| Formula | Space group | lab value | Theory | Remark | Result |
|---|---|---|---|---|---|
| cubic Ag1 Pd1 Sc1 Zn1 | F-43m | - | r2SCAN | metallic, and in good metals electrons carry most of the heat | B/G 3.94; P-wave velocity VP 4.36 km s⁻¹; shear wave velocity 1.90 km s⁻¹; average sound velocity 2.15 km s⁻¹; Debye temperature θD 251 K; minimum lattice thermal conductivity 0.70 W m⁻¹ K⁻¹ |
| trigonal O6 Os1 Sr1 Y1 | P-31c | - | r2SCAN | - | average on-site plus induced spin moment μs per Os 0.99 μB |
| hexagonal Ca1 Sn1 Sr1 | P6₃/mmc | - | r2SCAN | - | ε1 at 633 nm 14; ε″(633 nm) 22 |
| AgPS3 | C2/m | volume 21.13 Å³/atom (diffraction) | r2SCAN | - | average volume per atom 22 Å³/atom |